At the PBEsol level, AgBaCaIrN [Imma, #74] (-1% biaxial strain in the (001) plane) shows a V/N of 21.4 Å³ per atom. According to HSE06, MgSeTe2Zn2 [Imm2, #44] has a V/N of 28.2 Å³ per atom. According to BEEF-vdW, Al2MoRh3 [P4/mmm, #123] has a V/N of 14.1 Å³ per atom. At the r²SCAN level, MoP4Re2Ta [P3m1, #156] shows a V/N of 14.6 Å³ per atom. According to PET-OMAD-S (machine-learned potential), ZnCuSnSiAs4 [I-4] has a V/N of 22.4 Å³ per atom. According to HSE06, Al2BaCu2Mg [P-3m1, #164] has a V/N of 22.1 Å³ per atom. According to HSE06, AuSbSe2 [R-3m, #166] has a V/N of 30.5 Å³ per atom. At the PBEsol level, CHf3N2 [P-62m, #189] shows a V/N of 12.1 Å³ per atom. According to HSE06, Al2CoFe [Fm-3m, #225] has a V/N of 11.2 Å³ per atom. According to PET-MAD-S 1.6 (machine-learned potential), Ag2GePbSr [C2, #5] has a V/N of 24.7 Å³ per atom. At the r²SCAN level, O8Si2TaY [I-4, #82] shows a V/N of 9.9 Å³ per atom. At the PET-MAD-S 1.6+D3(BJ) (machine-learned potential) level, AgInS2 [C2/m] shows a V/N of 23.6 Å³ per atom. Measurements on AgInS2 (R-3m) find a volume of 19.76 Å³/atom (diffraction). At the HSE06 level, B2 AlCo [Pm-3m, #221] (+2% biaxial strain in the (111) plane) shows a V/N of 11.4 Å³ per atom. According to SevenNet-l3i5 (machine-learned potential), CsRbSrCaAs2 [Pmm2] has a V/N of 39.6 Å³ per atom. According to PBEsol, Sn2GeSTe2 [P3m1] has a V/N of 26.9 Å³ per atom. According to PBEsol, stannite Ag2S4SiZn has a V/N of 20.2 Å³ per atom. According to PET-OMat-S (machine-learned potential), Sc2SbTe [P4/mmm] has a V/N of 25.5 Å³ per atom. At the BEEF-vdW level, InSn [P21/m, #11] shows a V/N of 28.9 Å³ per atom. At the LAK level, GeHfNZr [P-6m2, #187] shows a V/N of 15.9 Å³ per atom. At the PBEsol level, Br8CaRa2Sr [C2/m, #12] (+2% uniaxial strain along [010]) shows a V/N of 35.0 Å³ per atom. According to rSCAN, L12 Rh3Ti (-1.5% uniaxial strain along [001]) has a V/N of 13.9 Å³ per atom. Experiment gives unstrained Rh3Ti (Pm-3m) a volume of 13.96 Å³/atom (diffraction). According to r2SCAN+rVV10, Zr2Al [P-62m] has a V/N of 21.0 Å³ per atom. At the AM05 level, A15 Nb3Si shows a V/N of 16.1 Å³ per atom. As measured, Nb3Si (Pm-3m) has a volume of 18.79 Å³/atom (diffraction). According to PET-MAD-S 1.6 (machine-learned potential), K3RbSe4Zn2 [Cm, #8] has a V/N of 30.1 Å³ per atom.